crystal; symmetry; system; functional; remark; result; observed
IrZrSr₃O₇; No. 107; -; DFT-PBEsol; doubtful; "density of states within about 0.4 eV of the Fermi energy 0.306 states/eV per atom; maximum local spin moment 0.197 Bohr magnetons"; -
InAlTi₄N₂; No. 187; -; DFT (LDA); -; formation energy per atom -1.43 eV/atom; -
CaMgV2P4; P4/mmm; -; DFT-PBE; -; lowest zone-centre optic mode frequency (negative when imaginary) -150.8 cm⁻¹; -
TaHfO₄; No. 123; -; SevenNet-0 (machine-learned potential); -; formation energy per atom -2.93 eV/atom; -
InAlO3; R3c; -; MACE-MPA-0 (machine-learned potential); -; "arithmetic mean of the Voigt and Reuss shear moduli 91.25 GPa; VRH-averaged elastic modulus E 231.6 GPa; elastic stiffness constant C11 344.4 GPa; elastic stiffness constant C12 148.3 GPa; elastic stiffness constant C13 84.73 GPa; elastic stiffness constant C33 231.5 GPa"; -
NaCl-type calcium monotelluride; -; -; DFT-PBEsol; -; computed direct gap E_g,dir 2.500 eV; -
Ru₂Ta₄C₃N₃; No. 189; -; DFT-PBEsol; doubtful; density of states within about 0.4 eV of the Fermi energy 0.548 states/eV per atom; -
AlGa₅N₄P₂; No. 156; -; PBE+D4; -; density of states within about 0.4 eV of the Fermi energy 0.066 states/eV per atom; -
α-elemental gallium; -; -; DFT-PBEsol; -; "length of lattice vector a 4.497 Å; lattice parameter b 7.646 Å; c lattice constant 4.512 Å; D_calc 5.970 g/cm3; average nearest-neighbor distance ⟨d_NN⟩ 2.495 Å; minimum first-shell coordination distance d_min of Ga 2.495 Å"; a = 4.523, b = 7.661, c = 4.524 Å (diffraction, on the paper's own axes), density = 5.93 g/cm³ (orthorhombic, 298 K)
AuCu2Sn; Ama2; -; SevenNet-l3i5 (machine-learned potential); doubtful: it relaxed to a cell whose proportions differ from the given one's by over 8%; formation energy per atom 0.01 eV/atom; -
Mg3ZnO4; P3m1; -1.5% biaxial strain in the (11-20) plane; DFT-PBEsol; -; conduction-band effective mass 0.30 m_e; -
ZrCu; No. 63; +3% strain applied along the [001] axis; DFT-PBEsol; -; "maximum first-shell Zr–neighbour separation r_max 3.332 Å; avg. transverse strain ε_T -0.964 %"; -
Pb₄C₃Ge; No. 38; ε_biax = -1% in the (010) plane; DFT (r2SCAN); -; "length of lattice vector a 3.835 Å; lattice parameter b 8.043 Å; c lattice constant 11.23 Å; D_calc 8.985 g/cm3; average nearest-neighbor distance ⟨d_NN⟩ 2.358 Å; minimum first-shell coordination distance d_min of C 2.288 Å"; -
La2PbTiO6; R-3; -; DFT (LDA); doubtful; conduction-band effective mass 2.71 m_e; -
RuW₂NbO₈; No. 65; -; PET-OMat-S (machine-learned potential); doubtful: it relaxed to a cell whose proportions differ from the given one's by over 8%; lowest zone-centre optic mode frequency (negative when imaginary) -83.52 cm⁻¹; -
rock-salt sodium bromide; No. 225; -; PBE+D3(BJ); without LO-TO splitting; highest-frequency Γ mode without LO–TO splitting 146 cm⁻¹; NaBr (Fm-3m): highest zone-centre phonon = 135 cm⁻¹ (film, far-infrared transmission)
Zn₄CdS₄Te; No. 160; ε_biax = +2% in the (0001) plane; PET-OMAD-S (machine-learned potential); -; volume per atom 22.6 Å³ per atom; -
GaInCdSe₄; No. 82; ε_biax = -1.5% in the (110) plane; DFT-PBEsol; -; computed direct gap E_g,dir 0.975 eV; -
ZrS2; Pca21; -; GFN1-xTB (tight binding); -; "arithmetic mean of the Voigt and Reuss shear moduli 34.00 GPa; VRH-averaged elastic modulus E 87.91 GPa; energy relative to the Fm3̄m phase -80.87 meV atom⁻¹; VRH Poisson's ratio 0.293; longitudinal acoustic velocity (polycrystalline average) 5.244 km/s"; -
Mo₃W₃B₂P₂; No. 38; ε_biax = +2% in the (001) plane; DFT-PBEsol; -; "maximum first-shell W–neighbour separation r_max 3.133 Å; ε_zz (z normal to the (001) plane) -1.448 %"; -
Ni2Zn2PAs; P4mm; -; DFT-PBE; -; volume per atom 13.7 Å³ per atom; -
GaRu; No. 62; lattice fixed to that of AuGa; DFT (r2SCAN); -; density of states within about 0.2 eV of the Fermi energy 1.266 states/eV per atom; -
SiTi; No. 225; -; DFT (r2SCAN); -; "D(E_F) 0.219 states/eV per atom; average electron speed at the Fermi level 3.521 10⁵ m/s"; -
Bi₂SbS₃; No. 164; at 1 gigapascals; DFT (r2SCAN); -; computed electronic band gap 0.00 eV; -